Computed values

At the rVV10 level, Nb1 Se3 Sn1 Te1 (space group #156) shows a V/N of 25.9 Å^3/atom.
According to DFT (PBEsol), silver gallium disulfide (AgGaS2) (space group #115) has a V/N of 21.2 Å^3/atom. In experiments on AgGaS2 (I-42d), the volume is 21.30 Å³/atom (diffraction).
According to DFT (PBEsol), Al1 As1 B2 P2 (space group #44) (-1% uniaxial strain along [010]) has a V/N of 14.8 Å^3/atom.
At the DFT-LDA level, AlPO4 (space group I-4) shows a V/N of 14.4 Å^3/atom. In the lab, it shows a volume of 12.94 Å³/atom (diffraction).
At the DFT-LDA level, ordered CoGe0.5Si0.5 (space group #31) (remark: doubtful) shows a V/N of 11.8 Å^3/atom.
According to PBE+U, Cs3 La1 O8 V2 (space group #11) has a V/N of 19.7 Å^3/atom.
At the r2SCAN meta-GGA level, Cu3Au-type NbIr3 (at 7.5 GPa) shows a V/N of 14.7 Å^3/atom. Experiment gives NbIr3 (Pm-3m) at ambient pressure a volume of 14.72 Å³/atom (diffraction).
According to AM05, YLuO3 (space group P3m1) (+2.4% uniaxial strain along [0001]) has a V/N of 12.9 Å^3/atom.
According to DFT (PBE), Ca2 Fe1 Nb1 O6 (space group #38) has a V/N of 12.3 Å^3/atom.
At the r²SCAN+D3(BJ) level, As2 Cd1 Ga2 (space group #65) (at 6 GPa) shows a V/N of 18.7 Å^3/atom.
According to r2SCAN meta-GGA, niobium monophosphide (NbP) (space group #109) (-0.8% uniaxial strain along [110]) has a V/N of 15.9 Å^3/atom.
At the DFT (PBEsol) level, wurtzite indium monoarsenide (space group #186) shows a V/N of 28.2 Å^3/atom. In experiments on InAs (F-43m), the volume is 27.79 Å³/atom (diffraction).